Computed values

Crystal & Space group & observed & Method & V/N [A^3/atom] \\
\hline
hexagonal BaAl2O4 & P63 & volume 14.95 Å³/atom (diffraction) & DFT-r2SCAN & 14.9 \\
cubic W3TiN4 & Pm-3m, #221 & - & DFT-r2SCAN & 10.0 \\